First-principles data

[DD-RSH-CAM] CaPbCdO2Cl2 (space group Cm): computed band gap = 5.14 eV
[MEAM (force field)] B2 nickel monoaluminide (space group #221): cell volume per atom = 11.9 Å³/atom; vs measured: volume = 11.96 Å³/atom (diffraction)
[PBEsol] Ni₃AgAu₂In₆ (space group #148): average DOS within approximately ±0.4 eV of the Fermi level = 0.459 states/eV per atom, frequency of the highest optical mode at Γ in the computed cell = 228.3 cm^-1, enthalpy of mixing ΔH_mix from the P3̄m1 end members NiAuIn₂ and NiAgIn₂ = 0.755 meV per atom
[HISS+SOC] ZnCd₃At₈ (space group #164) (remark: doubtful: it includes the strain energy of another functional's geometry): enthalpy of mixing ΔH_mix from the P3̄m1 end members CdAt₂ and ZnAt₂ = 2.766 meV per atom